According to r2SCAN meta-GGA, rhombohedral ordered GeSe0.75Te0.25 (space group R3m, No. 160) has a volume of 28 Å³/atom.
At the rev-vdW-DF2 level, HgMoF6 (space group Fm-3m) (remark: doubtful) shows a volume of 35 Å³/atom.
According to DFT (PBEsol), Mg2PN3 (space group Cmce) has a volume of 10 Å³/atom. In the lab, Mg2PN3 (Cmc21) shows a volume of 10.87 Å³/atom (diffraction).
At the r2SCAN meta-GGA level, rhombohedral SbB4P5 (space group R3m, No. 160) shows a volume of 14 Å³/atom.
According to r²SCAN+rVV10, Y3Co2In4 (space group P-6) has a volume of 21 Å³/atom.
At the DFT (PBEsol) level, rhombohedral SrLa2Pd9 (space group R-3m, No. 166) (at 12 gigapascals) shows a volume of 17 Å³/atom.
At the DFT (PBEsol) level, MgSiO3 ilmenite (-1.5% uniaxial deformation along [1-100]) shows a volume of 9 Å³/atom. In experiments on unstrained MgSiO3 (R-3), the volume is 8.75 Å³/atom (diffraction).
At the r2SCAN meta-GGA level, tetragonal Hf2ZrSiO8 (space group P-42m, No. 111) shows a volume of 10 Å³/atom.
At the r2SCAN meta-GGA level, IrSnTe (space group P21/c) shows a volume of 23 Å³/atom.
At the HISS level, hexagonal YRu2Cd3 (space group P6/mmm, No. 191) shows a volume of 20 Å³/atom.
According to vdW-DF2, 1T-HfSe2 (space group P-3m1) (+1.5% uniaxial strain along [0001]) has a volume of 28 Å³/atom.
According to r2SCAN meta-GGA, tetragonal ordered Sc0.6Al0.4N (space group I-4m2, No. 119) has a volume of 13 Å³/atom.
At the PET-OMAD-S+D3(BJ) (machine-learned potential) level, trigonal In3PAsSb (space group P3m1, No. 156) shows a volume of 28 Å³/atom.
At the DFT (PBEsol) level, rhombohedral ordered Cd0.25Hg0.75S (space group R3m, No. 160) (+2.4% uniaxial deformation along [11-20]) shows a volume of 25 Å³/atom.
According to HSE06 hybrid DFT, NiAs-type IrSn (space group P63/mmc) (-0.75% biaxial strain in the (11-20) plane) has a volume of 19 Å³/atom. In the lab, unstrained IrSn (P63/mmc) shows a volume of 19.05 Å³/atom (diffraction).
According to optB88-vdW, hexagonal ZrAgGa (space group P6_3/mmc, No. 194) has a volume of 18 Å³/atom.